Calculated properties

| crystal | space group | method | remark | result | measured |
|---|---|---|---|---|---|
| Mg2Ca | P6_3/mmc | GGA-PBE | - | volume 28 Å³/atom | volume 28.74 Å³/atom (293 K, diffraction) |
| rock-salt titanium monocarbide | - | PET-OMat-S (machine-learned potential) | without LO-TO splitting | highest zone-center phonon 468 cm-1 | - |